DFT results

Within r²SCAN+U, nickel pyrophosphate (space group C2/m) is found to have a shear modulus of 69 GPa and a Young's modulus of 178 GPa. Within r2SCAN, Co3Ti2Sc (space group P4/mmm) (spin-unpolarized) is found to have a shear modulus of 57.6 GPa and a Young's modulus of 154 GPa. AsSCl (space group P21/c) was studied in r²SCAN+rVV10, where its shear modulus equals 8 GPa and its Young's modulus equals 21 GPa. BiCuCa (space group F-43m) was studied in r2SCAN, where its shear modulus equals 34 GPa and its Young's modulus equals 83 GPa. Within r2SCAN, Al12Ru (space group Im-3) is found to have a shear modulus of 69 GPa and a Young's modulus of 169 GPa. In experiments on Fe2SiO4 (Pnma), the shear modulus is 50.9 GPa (ultrasonic resonance) and the Young's modulus is 141 GPa (296 K, from the bulk modulus and Poisson's ratio measured by Chung). Fe2SiO4 (space group Pnma) was studied in r²SCAN+U, where its shear modulus equals 45.9 GPa and its Young's modulus equals 124 GPa. Mn2Ga3 (space group P-3m1) was studied in r2SCAN, where its shear modulus equals 51 GPa and its Young's modulus equals 125 GPa. Within r2SCAN, TiSc3O6 (space group Ia-3) is found to have a shear modulus of 80.4 GPa and a Young's modulus of 211 GPa.